Computed values

yuanjiangite (AuSn), +2% [112̄0] uniaxial strain by DFT (r2SCAN) (remark: without LO-TO splitting) -> highest Γ-point phonon frequency 155 cm-1
Cs₂AgSbCl₆ double perovskite by DFT-PBEsol (remark: without LO-TO splitting) -> highest Γ-point phonon frequency 269 cm-1; vs experiment: highest zone-centre phonon 288 cm⁻¹ (powder, Raman)
SrAl₂Si₂ [P3̄m1, trigonal], +3% (0001) biaxial strain by PBE+D3(BJ) -> near-Fermi-level density of states (DOS, window half-width ≈ 0.2 eV) 0.142 states/eV per atom
IrCo₄Si₁₀ [I4/mmm, tetragonal] by DFT-PBEsol (remark: doubtful: it includes the strain energy of another functional's geometry) -> heat of formation -0.6 eV/atom
LaB4 [P4/mbm] by PET-MAD-S 1.6 (machine-learned potential) -> heat of formation -0.6 eV/atom
Pb₂MnZnO₄ [P4/mmm, tetragonal] by DFT-PBE (remark: not the ground state) -> theoretical energy band gap 0.0 eV
K₂SbNbO₆ [Pm, monoclinic], shear strain of +3% between the [100] and [010] directions by DFT-PBEsol (remark: doubtful: it relaxed to a cell whose proportions differ from the given one's by over 8%) -> direction-averaged hole mass mh (harmonic mean) 1.210 m0, total energy per atom referenced to zero strain 3.637 meV/atom, shearing stress (τ) 2.931 GPa
tetragonal ZrO₂, -0.5% [110] uniaxial strain by rigid-ion Morse (force field) (remark: doubtful) -> lowest zone-center optical phonon frequency (negative if imaginary) 214.5 cm-1
CdZnO2 [P3m1] by DFT-PBEsol -> atomic volume 14 Å^3/atom
In₂Al₅P₇ [I4̄m2, tetragonal] by GFN1-xTB (tight binding) (remark: without LO-TO splitting) -> highest Γ-point phonon frequency 397 cm-1
VSi₅C₆ [P4̄m2, tetragonal] by DFT (r2SCAN) (remark: doubtful: it includes the strain energy of another functional's geometry) -> heat of formation -0.2 eV/atom
D023 ZrAl₃ [I4/mmm, tetragonal], +4.5% (001) biaxial strain by TPSS -> near-Fermi-level density of states (DOS, window half-width ≈ 0.2 eV) 0.329 states/eV per atom
SnZnSSe, nanosheet by DFT-PBEsol (remark: without LO-TO splitting) -> highest Γ-point phonon frequency 323 cm-1
Sb₂Se₂Te, nanosheet by revPBE+SOC (remark: doubtful) -> ionization energy 5.3 eV
TaW2N3 [P-6m2], +2% biaxial strain in the (0001) plane by DFT-PBE -> out-of-plane strain normal to (0001) -1.317 %
WMoSe4 [P-6m2] by rSCAN -> theoretical direct band gap 1.343 eV; vs experiment: WMoSe4 (alloy, P63/mmc): smallest direct gap 1.6 eV (80 K, reflectance)
ordered MoS₀.₅Se₁.₅ [P3m1, trigonal], +1% (0001) biaxial strain by GFN1-xTB (tight binding) (remark: doubtful: it relaxed to a cell whose proportions differ from the given one's by over 8%) -> average electron effective mass 0.88 m0
LaYSc₂O₆ [P3̄m1, trigonal], shear strain of +3.6% between the [112̄0] and [0001] directions by DFT-PBEsol -> mean nearest-neighbour distance 2.099 Å, shortest O–X distance (X in the first shell) 2.012 Å, maximum first-shell O–neighbour separation r_max 2.105 Å
PbGe [P63mc], +1.5% biaxial strain in the (11-20) plane by DFT-PBEsol -> atomic volume 32 Å^3/atom
TaVN₂ [P6̄, hexagonal], +1.5% uniaxial deformation along [0001], cell otherwise fixed by DFT-PBE (remark: doubtful) -> near-Fermi-level density of states (DOS, window half-width ≈ 0.4 eV) 0.266 states/eV per atom
ordered Mg₀.₆₂₅Zn₀.₃₇₅O [R3m, rhombohedral], (0001) plane strained biaxially by -2.25%, remaining dimensions unchanged by DFT-PBEsol -> total energy per atom referenced to zero strain 13.05 meV/atom, average in-plane stress (tensile positive) -10.28 GPa
ordered Mg₀.₇₅Cd₀.₂₅S [P4̄3m, cubic], -4.5% (111) biaxial strain by DFT (LDA) -> direction-averaged hole mass mh (harmonic mean) 0.562 m0
KLaZr₂O₆ [I4̄2m, tetragonal], -0.8% (001) biaxial strain by DFT-PBE -> direction-averaged hole mass mh (harmonic mean) 1.355 m0, total energy per atom referenced to zero strain 1.690 meV/atom, average in-plane stress (tensile positive) -2.178 GPa
GeSiCSn [P3m1, trigonal], -0.8% [112̄0] uniaxial strain by DFT-PBE -> mean transverse normal strain 0.155 %
In2GaAlS6 [P-6m2] by DFT-PBEsol -> ρ_calc 4.170 g/cm³, mean nearest-neighbour distance 2.429 Å, lattice parameter along the a axis 3.949 Å, cell length c 15.29 Å, mean first-shell distance ⟨R⟩ for the S site 2.466 Å
Ta₃S₄ [C2/m, monoclinic], -1% [100] uniaxial strain by PET-OMat-S (machine-learned potential) -> total energy per atom referenced to zero strain 0.739 meV/atom, applied uniaxial stress (σ > 0 for tension) -1.360 GPa
MgZnO2 [P3m1] by SevenNet-l3i5+D3(BJ) (machine-learned potential) -> energy relative to the Cm phase -2.28 meV/atom
IrPtCoAl3 [P4mm], +1.6% uniaxial strain along [100] by PET-OMat-S (machine-learned potential) -> atomic volume 13 Å^3/atom
AgAu₄Pd [P6̄m2, hexagonal], 12 GPa by DFT-PBEsol -> atomic volume 16 Å^3/atom
Al2AsSb [P-4m2], -2% uniaxial strain along [100] by DFT-PBEsol -> average electron effective mass 0.14 m0
WPCl [P6̄m2, hexagonal] by PET-MAD-S 1.6 (machine-learned potential) (remark: doubtful: it includes the strain energy of another functional's geometry) -> heat of formation 0.0 eV/atom
CdGeSi₂O₇ [C2, monoclinic] by revPBE -> average electron effective mass 0.36 m0